Simulation summary

When α-Zr is calculated with LDA, the computed band gap is 0.00 eV. When it is measured, the band gap is 0 eV (a metal, no gap).
We ran PBEsol on a (110)-oriented CaHfIrZn surface (space group F4̄3m, cubic) (t_film = 9.4 Å) and found that its work function is 3.17 eV.
When a (100)-oriented CSi₂ surface (space group Imm2, orthorhombic) (t_film = 4.8 Å) is calculated with Tersoff (force field), the surface energy is 1.70 J/m².
We ran LDA (VWN) on the Co_Mn defect in L12 MnNi₃ (1 out of 8) and found that its net spin moment of the cell is 36.94 μB and its largest spin moment on one atom is 3.141 μB.
We ran PBE on a (001)-oriented film of Ta₂VC₃ (thickness ≈ 14 Å, indexed as {110} in the underlying cubic cell, Nb substituted for the outermost Ta) and found that its mean distance to the nearest neighbour is 2.134 Å, its height between the outermost atoms is 12.33 Å and its distance from a replaced site to the nearest atom of the rest of the film is 2.068 Å.
When the (110) facet of cassiterite (SnO₂) (t_film = 10.1 Å) is calculated with PBEsol, the surface energy is 1.23 J/m².
When the neutral Bᵢ defect in δ-MoN (space group P6₃mc, hexagonal) (32-atom supercell) is calculated with PBEsol, the density of states within about 0.4 eV of the Fermi level is 0.423 states/eV per atom.
We ran PBE+D4 on a neutral Li vacancy in Be2Li (space group Fd-3m) (48-atom cell, Be-rich) (remark: doubtful: it includes the strain energy of another functional's geometry) and found that its formation energy is 2.40 eV.
We ran PBEsol on a (110)-oriented HfNiSi surface (space group F4̄3m, cubic) (t_film = 10.1 Å) and found that its surface energy is 2.55 J/m².
We ran PBEsol on a nanosheet of W₂MoTe₄Se₂ and found that its formation energy is -0.28 eV per atom.
When the P_S defect (next to 3 Hf) in ordered Hf₀.₅Ti₀.₅SSe (space group P3m1, trigonal) (1 out of 8) is calculated with PBE, the computed gap between filled and empty levels is 0.000 eV.
When a (110)-oriented TiCu surface (space group P4/mmm, tetragonal) (t_film = 9.3 Å) is calculated with PET-MAD-S 1.6 (machine-learned potential), the surface energy is 1.93 J/m².
We ran PBEsol on Mn₃Ir (space group P6₃/mmc, hexagonal) and found that its volume is 11.3 Å³ per atom.
We ran PBE on ordered Hf₀.₇₅Zr₀.₂₅O₂ (space group I4̄2m, tetragonal) and found that its density is 9.238 g/cm³, its lattice constant a is 5.087 Å, its lattice constant c is 10.48 Å, its mean distance from Zr to its 4 nearest neighbours is 2.080 Å and its mean distance from Hf to its 4 nearest neighbours is 2.063 Å.
When the neutral V_In defect (site 1 of 4) in In₂GaN₃ (space group P3m1, trigonal) (36-atom supercell) is calculated with PBE (remark: doubtful: the moment doesn't fit the electron count, so bands are partly filled on this k-mesh), the net spin moment of the cell is 2.806 μB and the largest spin moment on one atom is 0.247 μB.
When a neutral Al-on-In antisite (site 2 of 2) in InAl2Sb3 (space group P1) (24-atom cell, from the pure elements) is calculated with PBE, the formation energy is -0.10 eV.